HSE06 run on AuPTe in P212121 finished: theoretical minimum direct band gap = 1.00 eV
HSE06 run on YbPO4 in I41/amd finished: theoretical minimum direct band gap = 4.69 eV
r2SCAN+rVV10 run on orthorhombic RhC4N3 in #69 finished: theoretical minimum direct band gap = 0.17 eV
HSE06 run on trigonal Ga4B9N9S4 in #156 finished: theoretical minimum direct band gap = 2.64 eV
HSE06 run on tetragonal W2Lu2Ba3O12 in #115 finished: theoretical minimum direct band gap = 3.96 eV
r2SCAN run on thortveitite-type Yb2Si2O7 finished: theoretical minimum direct band gap = 0.99 eV
HSE06 run on hexagonal Zn3Na2RbAs3 in #193 finished: theoretical minimum direct band gap = 1.04 eV
HSE06 run on cubic AgKF2 in #227 finished: theoretical minimum direct band gap = 3.77 eV
HSE06+D3 run on PtBr4 in Fdd2 finished: theoretical minimum direct band gap = 0.88 eV, mass density = 6.71 g cm⁻³
HSE06 run on orthorhombic NbCu2KSe4 in #40 finished: theoretical minimum direct band gap = 2.25 eV
HSEsol run on Cu2GeN2 in I-42d finished: theoretical minimum direct band gap = 1.39 eV, mass density = 7.35 g cm⁻³, signed distance to the hull of all other phases (positive above) = 208 meV atom⁻¹
r2SCAN run on RbLi2ScF6 in R-3c finished: theoretical minimum direct band gap = 7.70 eV
HSE06 run on rhombohedral CoNiO2 in #166 finished: theoretical minimum direct band gap = 4.35 eV, mass density = 6.65 g cm⁻³
HSE06 run on TlAgS in Pnma finished: theoretical minimum direct band gap = 1.43 eV, theoretical E_g^SOC = 1.25 eV
HSE06 run on monoclinic NbOCl2 in #5 finished: theoretical minimum direct band gap = 1.93 eV
HSE06 run on anti-Ruddlesden-Popper Ba4Sb2O finished: theoretical minimum direct band gap = 1.16 eV
r2SCAN run on Hg3V2O8 in R-3m finished: theoretical minimum direct band gap = 1.88 eV
HSE06 run on enargite-type Cu3PSe4 finished: theoretical minimum direct band gap = 1.13 eV [lab value: band gap 1.35 eV (optical band gap)]
r2SCAN+rVV10 run on rhombohedral K4SeBr2 in #166 finished: theoretical minimum direct band gap = 2.44 eV
r2SCAN+U run on tetragonal UPaBaO6 in #129 finished: theoretical minimum direct band gap = 2.55 eV
HSE06 run on rhombohedral ordered Cs0.5Li0.5LuSe2 in #166 finished: theoretical minimum direct band gap = 3.26 eV
HSE06 run on orthorhombic VCu2KSe4 in #40 finished: theoretical minimum direct band gap = 1.75 eV
HSEsol run on tetragonal Ga4Be5B6S20 in #82 finished: theoretical minimum direct band gap = 3.57 eV, mass density = 3.07 g cm⁻³, signed distance to the hull of all other phases (positive above) = 9 meV atom⁻¹
PBE+U run on cubic V2SiO4 in #227 finished: theoretical minimum direct band gap = 2.38 eV